First-principles data

KCdInSe3 (Cc) | HSE | calculated electronic band gap: 2.3 eV
Sr₂LaAlO₅ (P2₁/c, #14) | HSE | calculated electronic band gap: 5.8 eV
Ra4Hg2SnBi (P4/mmm) | GGA-PBEsol | calculated electronic band gap: 0.0 eV
Na5(CN2)2(N3) (I4/mmm) | HSE | calculated electronic band gap: 4.0 eV
TlSr₆Ag₃Te₁₄ (P6₃/mcm, #193) | HSE | calculated electronic band gap: 1.2 eV
Ga₉Al₃O₁₇ (R3m, #160) | r²SCAN | calculated electronic band gap: 3.0 eV
SbAsTe₂Se (R3m, #160) | HSE06 with spin-orbit coupling | calculated electronic band gap: 0.4 eV
famatinite-type In₀.₂₅Ga₀.₇₅N | r²SCAN | calculated electronic band gap: 1.4 eV; vs experiment: In0.25Ga0.75N (alloy, wurtzite, P63mc): band gap = 2.71 eV (film, spectroscopic ellipsometry)
Ca5Ge2N6 (C2/m) | HSE | calculated electronic band gap: 3.2 eV
SnI₃ (R3̄c, #167) | r2SCAN+rVV10 | calculated electronic band gap: 0.0 eV
Ir₃Ge₂Te (P2₁/c, #14) | LDA | calculated electronic band gap: 0.0 eV
V2O5 (Ama2) | HSE | calculated electronic band gap: 2.6 eV; vs experiment: V2O5 (Pmmn): band gap = 2.23 eV
pyrite-type ZnSe2 (Pa-3) | HSE | calculated electronic band gap: 1.7 eV
ZrTi₂B₄C (R3̄m, #166) | r²SCAN | calculated electronic band gap: 0.0 eV
NaSmRhTaO₆ (P2₁/m, #11) | HSE (remark: 4f levels left out) | calculated electronic band gap: 2.5 eV
Al4ZrCN4 (R3m) | DD-RSH-CAM with spin-orbit coupling | calculated electronic band gap: 1.9 eV
PdTe2Cl6 (P-1) | HSE | calculated electronic band gap: 2.0 eV
triclinic niobium trisulfide | HSE06+D3 | calculated electronic band gap: 1.0 eV; vs experiment: band gap = 1.0 eV (photoconduction edge)
Cu2HgSiTe4 (I-4) | HSE | calculated electronic band gap: 1.0 eV
Mg4CuAg3Sb4 (I-4m2) | HSE | calculated electronic band gap: 0.2 eV
Sr2YSb3Te8 (C2/m) | HSE | calculated electronic band gap: 1.1 eV
PuWO₆ (R3̄, #148) | r2SCAN+U | calculated electronic band gap: 0.7 eV
Mg2OsH6 (Fm-3m) | HSE | calculated electronic band gap: 4.7 eV
Cd₂TeI₂ (R3̄m, #166) | DD-RSH-CAM with spin-orbit coupling | calculated electronic band gap: 0.9 eV